Simulation summary

CaAgSeBr (R-3m) by r2SCAN+rVV10 → density of states effective mass for electrons 0.38 m_0, conduction-band effective DOS at 300 K 5.8e+18 per cm³, spacing of the two lowest CBs 1.06 eV, mh* 2.3 m_0, hole DOS mass mdh 4.4 m_0, effective valence band density of states (300 K) 2.3e+20 per cm³
Rb2MnFeH6 (P-3m1) by r2SCAN shifted to the HSE06 gap → RI (long-wavelength limit) 1.88, high-frequency relative permittivity 3.55, real part of the complex refractive index at 589 nm 1.98, long-wavelength birefringence 0.408, birefringence Δn at 589 nm 0.552, Abbe number 10
C3H10Br3NSn (No. 4) by r2SCAN+rVV10 shifted to the HSE06 gap → RI (long-wavelength limit) 1.91, high-frequency relative permittivity 3.65, real part of the complex refractive index at 589 nm 2.00, long-wavelength birefringence 0.049, birefringence Δn at 589 nm 0.071, Abbe number 12
Hg3AsS4Br (No. 186) by DFT-HSE06 → calculated band gap Eg 2.38 eV; vs lab value: band gap 2.43 eV (optical absorption)
scheelite-type lead molybdate by DFT-r2SCAN → bulk modulus K 76 GPa; vs lab value: bulk modulus 64 GPa (scheelite type, 298 K, K' fixed at 4)
Cu3Cr9Se16 (No. 160) by DFT-HSE06 → calculated band gap Eg 0.00 eV
Cs2Ba2US6 (C2/m) by r2SCAN+rVV10 → occupation n_5p per Cs atom 6.0, barycentre of the filled part of the Cs 5p band referenced to the valence band edge Ev -7.78 eV, occupation n_5p per Ba atom 6.0, barycentre of the filled part of the Ba 5p band referenced to the valence band edge Ev -11.79 eV, occupation n_6d per U atom 2.9, occupation n_5f per U atom 2.7
Gd6PuO12 (No. 148) by DFT-r2SCAN → calculated band gap Eg 1.03 eV
Ti2Mn4Ga3 (C2/m) by DFT-r2SCAN → density of states at the Fermi energy 0.24 per eV per atom
Tl2CaCdF6 (No. 123) by r2SCAN shifted to the HSE06 gap → E_onset (direct absorption, α = 1/μm) 5.50 eV, calculated optical absorption onset relative to Eg 0.03 eV, E_onset (direct absorption, α = 10/μm) 5.74 eV, α_dir(589 nm) 0.00 per μm, ideal PCE at 0.5 μm absorber thickness (direct transitions only) 0.0 %
Fe5Ir3 (Cmmm) by DFT-r2SCAN → absorption cross section per unit volume of a small sphere in water from 400 to 700 nm 12 μm²/μm³, absorption cross section per unit volume of a small sphere in water from 700 to 1350 nm 5.3 μm²/μm³
Ca3AuZn8 (No. 160) by DFT-r2SCAN → L* value 86, color coordinate a* 1, colour coordinate b* -1, C* value in CIELAB color space 2
SrLaMnTiO6 (Pc) by r2SCAN+U → antiferromagnetic ordering temperature 14 K, mean-field transition temperature TMF 24 K, Weiss constant θ -9.8 K, magnon bandwidth 5.3 meV
DyBi2O4Cl (No. 123) by r2SCAN shifted to the HSE06 gap (remark: 4f levels left out) → calculated optical absorption onset relative to Eg 0.51 eV, E_onset (direct absorption, α = 10/μm) 4.63 eV, α_dir(589 nm) 0.00 per μm, ideal PCE at 0.5 μm absorber thickness (direct transitions only) 4.5 %
ZnAlPS (No. 160) by DFT-r2SCAN → mean Zn Bader volume 13.8 Å³, mean Al Bader volume 5.9 Å³, mean P Bader volume 32.9 Å³, mean S Bader volume 27.5 Å³
Ca8PdSn2 (C2/m) by DFT-r2SCAN → dNN(Ca–Pd) 2.99 angstrom, dNN(Ca–Sn) 3.21 angstrom
C7H11MnN2O4P (No. 4) by r2SCAN+rVV10 → electron band mass 14.00 m_0
Ag2CuRhO4 (No. 10) by DFT-r2SCAN → mean local plus induced spin moment per Cu atom 0.78 μB, mean local plus induced spin moment per Rh atom 0.73 μB
Y4AgIn3 (No. 123) by DFT-r2SCAN → bulk modulus K 64 GPa
Tb3CuSiSe7 (No. 173) by r2SCAN shifted to the HSE06 gap → RI (long-wavelength limit) 2.77, high-frequency relative permittivity 7.65, real part of the complex refractive index at 589 nm 2.99, long-wavelength birefringence 0.075, birefringence Δn at 589 nm 0.115, E_onset (direct absorption, α = 1/μm) 2.86 eV
Ba2MgAl3Sn4 (No. 115) by DFT-r2SCAN → real permittivity ε′ at 633 nm 9.3, absorptive part ε2 of the complex permittivity for 633 nm light 24
ScHfN2 (No. 123) by DFT-r2SCAN → average Sc Bader charge 1.79 e, average Hf Bader charge 2.14 e, average N Bader charge -1.96 e
Cs2S2O6 (P63mc) by r2SCAN shifted to the HSE06 gap → E_onset (direct absorption, α = 1/μm) 7.09 eV, calculated optical absorption onset relative to Eg 0.14 eV, E_onset (direct absorption, α = 10/μm) 7.21 eV, α_dir(589 nm) 0.00 per μm, ideal PCE at 0.5 μm absorber thickness (direct transitions only) 0.0 %
Na2Er2B2TeO10 (No. 14) by DFT-r2SCAN → bulk modulus K 113 GPa